First-principles data

DFT-HSE06 gives Cs₃BiS₄ [Pnma, No. 62] a calculated Eg (direct) of 2.31 eV and a calculated fundamental gap including spin–orbit effects of 2.31 eV.
DFT-HSE06 gives MgGaIO₆ [P4₂nm, No. 102] a calculated Eg (direct) of 3.05 eV and a calculated fundamental gap including spin–orbit effects of 3.06 eV.
DFT-HSE06 gives Zn(NO₃)₂ [Pa3̄, No. 205] a calculated Eg (direct) of 5.72 eV, a theoretical density of 2.92 g cm⁻³ and an energy above the lowest-energy combination of other phases of -116 meV per atom.
In the lab, BiB3O6 (C2) shows a band gap of 4.55 eV (single crystal) and a density of 4.9 g/cm³. HSE06+D3 gives α-BiB₃O₆ [C2, No. 5] a calculated Eg (direct) of 5.95 eV, a calculated fundamental gap including spin–orbit effects of 4.91 eV, a theoretical density of 5.08 g cm⁻³ and an energy above the lowest-energy combination of other phases of 36 meV per atom.
DFT-HSE06 predicts that CaCd5As2Cl6 [P-3m1] has a calculated Eg (direct) of 3.04 eV and a calculated fundamental gap including spin–orbit effects of 2.88 eV.
DFT-HSE06 predicts that LiGdOSe [P4/nmm, No. 129] has a calculated Eg (direct) of 3.55 eV and a calculated fundamental gap including spin–orbit effects of 3.41 eV.
DFT-HSE06 predicts that La4Ni2ThTe8 [I-4] has a calculated Eg (direct) of 1.24 eV.
DFT-HSE06 gives KSr2Mg2S2F5 [I4/mmm] a calculated Eg (direct) of 4.02 eV.
Experiment gives V2O5 (Pmmn) a smallest direct gap of 2.3 eV (powder, diffuse reflectance). DFT-HSE06 predicts that V2O5 [P42/m] has a calculated Eg (direct) of 3.99 eV.
r2SCAN+rVV10 predicts that Al2SnTe [I-42d] has a calculated Eg (direct) of 1.40 eV.
As measured, GeS (Pnma) has a smallest direct gap of 1.59 eV (single crystal, 295 K, photoreflectance). As measured, GeS (orthorhombic, Pnma) has a band gap of 1.65 eV (direct). DFT-HSE06 gives GeS [Pbcn, No. 60] a calculated Eg (direct) of 1.63 eV and a calculated fundamental gap including spin–orbit effects of 1.58 eV.
DFT-HSE06 gives orthorhombic SiS2 [Ibam] a calculated Eg (direct) of 4.23 eV.
DFT-HSE06 gives Na4RuH6 [P4/mnc] a calculated Eg (direct) of 3.43 eV.
DFT-HSE06 predicts that MgSi₂C₂ [R3̄m, No. 166] has a calculated Eg (direct) of 3.20 eV.
DFT-HSE06 gives TlDy₁₅O₂₃(O₂) [P1, No. 1] (remark: 4f levels left out) a calculated Eg (direct) of 4.27 eV and a calculated fundamental gap including spin–orbit effects of 4.22 eV.
DFT-HSE06 predicts that KLa₃Hf₄Sb₂Te₂O₂₄ [P3̄, No. 147] has a calculated Eg (direct) of 5.15 eV.
DFT-HSE06 predicts that CaGaAlSiN₄ [P3₁, No. 144] has a calculated Eg (direct) of 4.28 eV.
DFT-HSE06 predicts that BiO(AsO₄) [C2/c, No. 15] has a calculated Eg (direct) of 2.42 eV and a calculated fundamental gap including spin–orbit effects of 2.45 eV.
DFT-HSE06 predicts that cubic K₂Sn₂O₃ has a calculated Eg (direct) of 1.79 eV.
Experiment gives GaAsO4 (hexagonal, P3121) a density of 4.2 g/cm³. DFT-HSE06 predicts that GaAsO4 [Cmcm] has a calculated Eg (direct) of 4.17 eV, a calculated fundamental gap including spin–orbit effects of 4.05 eV, a theoretical density of 5.12 g cm⁻³ and an energy above the lowest-energy combination of other phases of 56 meV per atom.
r2SCAN+rVV10 gives AgAu₂NbTe₄ [P4̄2m, No. 111] a calculated Eg (direct) of 1.33 eV.
DFT-HSE06 gives Ba₅Sr₁₂ZnFe₁₂N₂₄ [P1, No. 1] a calculated Eg (direct) of 1.81 eV.
r2SCAN+U gives AgMo₂O₇ [P4̄2₁m, No. 113] a calculated Eg (direct) of 0.82 eV.
r2SCANh predicts that CaBe₂As₂ [P3̄m1, No. 164] has a calculated Eg (direct) of 2.24 eV, a calculated fundamental gap including spin–orbit effects of 1.30 eV, a theoretical density of 3.92 g cm⁻³ and an energy above the lowest-energy combination of other phases of -106 meV per atom.